First-principles data

r²SCAN predicts that LuAgSe2 [P212121] has a r2SCAN-BTE phonon thermal conductivity at 300 K, maximised over all directions of 0.87 W m⁻¹ K⁻¹.
r²SCAN+rVV10 gives a Pr2Ga(001) slab [Pnma] a work function φ of 2.79 eV.
r²SCAN predicts that MgTi3Co4 [R-3m] has a maximum on-site magnetic moment of 1.20 μB, a saturation magnetisation μ_0M_s of 0.22 T, an abs((N_↑ − N_↓)/(N_↑ + N_↓)) at E_F of 88 % and an energy of the lowest non-ferromagnetic order relative to the ferromagnetic state of 39 meV per magnetic atom.
r²SCAN gives a monoclinic aluminum niobate(40-1) slab a specific surface energy of 0.90 J m⁻².
r²SCAN+rVV10 gives cadmoindite (cadmium indium sulfide) a volume of 22.9 Å³/atom. Experiment gives it a volume of 22.48 Å³/atom (diffraction).
Boltzmann equation in r²SCAN gives wurtz-stannite Cu2CdSiSe4 a wave-like tunneling fraction of the lattice thermal conductivity at 300 K from the Boltzmann transport equation with r2SCAN of 4.31 %, a lattice thermal conductivity anisotropy ratio κ_max/κ_min at 300 K (BTE, r2SCAN) of 1.35, a smallest eigenvalue of the κ_L tensor at 300 K (r2SCAN-BTE) of 2.31 W m⁻¹ K⁻¹, a mean relative phonon linewidth at 300 K (BTE, r2SCAN) of 3.34 % and an avg. lattice thermal conductivity (LTC) at 300 K with the r2SCAN meta-GGA of 2.81 W m⁻¹ K⁻¹.
r²SCAN predicts that CoIr3 [I4/mmm] has a volume of 13.6 Å³/atom.
HSE06 gives Sc6TeO12 [R-3] a maximum directional lattice thermal conductivity κ_lat at T = 300 K (BTE with HSE06 force constants) of 9.61 W m⁻¹ K⁻¹.
r²SCAN gives cubic double perovskite Ba2CaOsO6 a magnetization M of 0.20 Bohr magnetons per atom.
r²SCAN+U predicts that a SrSCl(20-1) slab [C2/m] has a specific surface energy of 0.03 J m⁻².
r²SCAN predicts that BaAu3Zn2 [Cmcm] has a calculated density of 10.97 g/cm^3, an energy above the convex hull of competing phases of -26 meV/atom, a crystal binding energy relative to isolated atoms of 3.12 eV atom⁻¹ and a DOS(E_F) of 0.36 per eV per atom.
r²SCAN gives the (112) surface of BaMnAsF [P4/nmm] a specific surface energy of 0.82 J m⁻².
r²SCAN gives BaMg2(AsO4)2 [R-3] an ion-clamped dielectric constant (r²SCAN) of 2.99.
r²SCAN with the coupling to phonons gives AlTi3N2 MAX phase a Sommerfeld coefficient γ (r2SCAN, SOC-corrected where applicable) of 10.32 mJ/(mol K²).
r²SCAN predicts that Sc2GeSe [R-3m] has a r2SCAN BTE mean free path Λ_50 at 50% thermal conductivity accumulation at 300 K of 24.7 nm and a four-phonon scattering fraction for heat-carrying modes at 300 K from the Boltzmann transport equation with r2SCAN of 9.3 %.
r²SCAN predicts that Li3MgAu2 [P-3m1] has an enthalpy of formation of -0.48 eV atom⁻¹.
r²SCANh gives stannite copper zinc silicon sulfide a calculated band gap of 2.41 eV. Experiment gives Cu2ZnSiS4 (wurtz-stannite, Pmn21) a band gap of 3.1 eV (indirect, E parallel to c, extrapolated to 0 K).
an independent-particle absorption spectrum (r²SCAN, shifted to HSE06's gap) gives BiScO4 [P21212] a calculated energy of the absorption threshold above the fundamental gap of 0.36 eV.
r²SCAN gives Y2Cu2Tl [Cmmm] an enthalpy of formation of -0.37 eV atom⁻¹.
r²SCAN gives PbTaSe2 [P-6m2] a hyperbolic bandwidth of 0.00 eV, a chroma in the L*a*b* color space of 5, a L* of 67, a CIE a* of 4, a colour coordinate b* of -2 and a minimum principal-axis plasma energy ħω_p,min of 2.35 eV.
r²SCAN predicts that Li2Ag5Cd5 [C2/m] has a volume of 18.2 Å³/atom.
Meep, on r²SCAN predicts that Nb5Te4 [I4/m] has a polarization extinction ratio (PER) of the wire grid at 365 nm of 27.7 dB and a 365 nm transmittance as a wire-grid polarizer of 65 %.
DD-RSH-CAM with spin-orbit coupling predicts that KNb3O8 [Cmcm] has a calculated band gap of 5.69 eV. As measured, it has a band gap of 3.7 eV (powder).
Boltzmann equation in r²SCAN, with Mg's mass set to 65.4 predicts that MgZrN2 [P3m1] (temperature: 300, mass of: Mg, mass: 65.4) has a share of κ_lat due to interband phonon tunnelling at 300 K (r2SCAN, Boltzmann equation, mass substitution on one element) of 1.08 %, a four-phonon scattering fraction for heat-carrying modes at 300 K from the Boltzmann transport equation with r2SCAN and an altered atomic mass for one element of 5.3 %, a mean free path above which phonons carry half of the heat at 300 K (Boltzmann transport equation, r²SCAN, altered mass for one element) of 45.6 nm, a BTE-calculated LTC along the a axis at 300 K using r2SCAN with one element assigned a different mass of 18.71 W m⁻¹ K⁻¹, a b-axis lattice thermal conductivity at 300 K (BTE, r2SCAN) with the atomic mass of one element changed of 18.71 W m⁻¹ K⁻¹ and a c-axis lattice thermal conductivity at 300 K from the Boltzmann transport equation in r2SCAN with the atomic mass of one element altered of 15.04 W m⁻¹ K⁻¹.
r²SCAN predicts that a Sc3TaRu4(110) slab [Im-3m] has a specific surface energy of 2.34 J m⁻².
PBEsol, with HSE06's band energies gives ordered Mg0.5Zn0.5S [Pna21] (carriers: electrons) a mobility of electrons along the most favourable axis, calculated with full matrix elements of 280 cm² V⁻¹ s⁻¹, an electron weighted mobility μ_w (mobility × DOS mass^(3/2)) of 32 cm² V⁻¹ s⁻¹, a momentum relaxation time τ_m of electrons of 39 fs, an absolute value of the Seebeck coefficient S at n = 10¹⁸ cm⁻³ (n-type, same model) of 270 μV K⁻¹, a percentage of n-type resistivity due to acoustic-phonon scattering, rounded to the nearest 5% of 5 % and a m*_DOS (electrons, HSE06 bands) of 0.24 m0.
HSE06 with spin-orbit coupling where it matters, at 300 K gives In4Se3 [Pnnm] an electron density-of-states effective mass (HSE06) of 0.21 m0.
HSE06 predicts that CaZnS2 [Pmn21] has a calculated band gap of 2.92 eV.
r²SCAN predicts that DyAl2Ge2 [P-3m1] has a bulk modulus of 80 GPa.
r²SCAN predicts that ZnInAsTe [R3m] has an enthalpy of formation of -0.47 eV atom⁻¹.
r²SCAN+rVV10 gives a V-phase Sc2AlSi2(211) slab a work function φ of 4.18 eV.
r²SCAN, from the elastic constants gives CuIn3Se5 [P1] a longitudinal elastic wave velocity of the polycrystalline aggregate of 3.27 km s⁻¹, a S-wave velocity V_S of the polycrystalline aggregate of 1.82 km s⁻¹ and a Debye temperature θ_D calculated from elastic constants of 197 K.